DFT results

We ran r²SCAN+U on NiCoCr4S8 (F-43m) (remark: without LO-TO splitting) and found that its ω_max(Γ) is 383 cm-1. When BaCuPS4 (I-4, No. 82) is calculated with r²SCAN+rVV10 (remark: without LO-TO splitting), the ω_max(Γ) is 515 cm-1. When γ-ZrH (P42/mmc, No. 131) is calculated with r²SCAN (remark: without LO-TO splitting), the ω_max(Γ) is 1317 cm-1. When Cu2Cr3SnS8 (R-3m, No. 166) is calculated with r²SCAN (remark: without LO-TO splitting), the ω_max(Γ) is 374 cm-1. When Ba2HfP2N6 (R-3m, No. 166) is calculated with r²SCAN (remark: without LO-TO splitting), the ω_max(Γ) is 1097 cm-1. When SrMgP3O2N5 (P21/c, No. 14) is calculated with r²SCAN (remark: without LO-TO splitting), the ω_max(Γ) is 1198 cm-1. We ran r²SCAN on BaTeO3 (P21/c, No. 14) (remark: without LO-TO splitting) and found that its ω_max(Γ) is 765 cm-1. When it is measured, the highest zone-centre phonon is 728 cm⁻¹ (powder, ATR infrared). When CaNiPd3O8 (R-3m, No. 166) is calculated with r²SCAN+U (remark: without LO-TO splitting), the ω_max(Γ) is 600 cm-1. When C18H6Ca3O12 (R-3, No. 148) is calculated with r²SCAN+rVV10 (remark: without LO-TO splitting), the ω_max(Γ) is 3173 cm-1. We ran r²SCAN on CuAlOSe (P4/nmm, No. 129) (remark: has imaginary modes; without LO-TO splitting) and found that its ω_max(Γ) is 664 cm-1. When Ca4Mg4Fe3H22 (P-43m, No. 215) is calculated with r²SCAN (remark: without LO-TO splitting), the ω_max(Γ) is 1894 cm-1. We ran r²SCAN+rVV10 on MoO3 (Cmcm, No. 63) (remark: has imaginary modes; without LO-TO splitting) and found that its ω_max(Γ) is 1059 cm-1. As measured, MoO3 (alpha, orthorhombic layered, Pnma) has a highest zone-centre phonon of 992 cm⁻¹ (300 K, micro-Raman).